Formula & Space group & Theory & Atomic volume [Å³/atom] & experiment \\
\hline
K2P4O11 & Fdd2 & r2SCAN meta-GGA & 16.3 & - \\
ordered Sr$_{0.5}$Ca$_{0.5}$Fe$_2$As$_2$ & Cmmm & r2SCAN meta-GGA & 19.3 & - \\
NaFeS$_2$ & I222 & r2SCAN meta-GGA & 26.2 & volume = 22.84 Å³/atom (diffraction) \\
MnAlI$_5$ & C2/c & r2SCAN+U+rVV10 & 40.1 & - \\
CaCo$_4$As$_3$ & P4/mmm & r2SCAN meta-GGA & 14.9 & - \\
Si16Sb8As30Te9 & P-3 & r2SCAN+rVV10 & 26.6 & - \\
Li$_2$CuAs & F-43m & DFT (PBE) & 13.4 & - \\
NaTl$_4$O$_2$I & P-1 & r2SCAN+rVV10 & 26.7 & - \\
TiZn & P4/mmm & DFT-LDA & 14.3 & - \\
CuZnO2 & P-4m2 & r2SCAN meta-GGA & 11.4 & - \\
MgCo$_2$O$_3$ & C2/m & r2SCAN+U & 9.6 & - \\
HgF$_3$ & Pm-3m & DFT (PBE) & 20.0 & - \\
TaCrP & Pnma & r2SCAN meta-GGA & 13.4 & - \\
WNiSi & Cmcm & DFT (PBE) & 12.4 & - \\
KBaBiSnTe$_5$ & Cmc2$_1$ & r2SCAN+rVV10 & 37.1 & - \\
KTl & Fd-3m & r2SCAN meta-GGA & 33.0 & - \\
(C$_2$H$_{10}$N$_2$)(Br$_2$)Br$_2$ & C2/c & r2SCAN+rVV10 & 12.8 & - \\
InC$_3$Te & P-6m2 & r2SCAN+rVV10 & 20.1 & - \\
sodium rhenate(VII) & P6$_2$22 & DFT (PBE) & 21.0 & - \\
(PH$_3$S)(PH$_3$Se) & P2$_1$ & r2SCAN+D4 & 15.2 & - \\
Mg$_2$SiS$_4$ & I-42m & DFT (PBE) & 23.9 & - \\
YTiGe & P4/nmm & DFT (PBE) & 21.1 & volume = 20.85 Å³/atom (diffraction) \\
Cs$_2$CaCl$_4$ & Pbam & r2SCAN+rVV10 & 34.6 & - \\
Zr6Ta3Mo2C9 & C2/m & r2SCAN meta-GGA & 13.0 & - \\
double perovskite NaBa$_2$IO$_6$ & - & r2SCAN meta-GGA & 14.5 & - \\
Ba$_3$P$_{14}$ & P3 & r2SCAN+rVV10 & 25.7 & Ba3P14 (P21/c): volume = 24.94 Å³/atom (diffraction) \\
sodium lutetium double tungstate & I-4 & r2SCAN meta-GGA & 12.3 & - \\
KLiS & F-43m & DFT (PBE) & 21.9 & - \\
beta-hafnium nitride iodide & - & DFT (PBE) & 23.2 & - \\
CaIrO3 & Cmcm & r2SCAN+rVV10 & 11.2 & volume = 11.31 Å³/atom (293 K, diffraction) \\
Ti$_2$O$_3$(SO$_4$) & C2/m & HSE06 hybrid DFT & 13.7 & - \\
LiBaSF & Cmcm & HSE06 hybrid DFT & 19.5 & - \\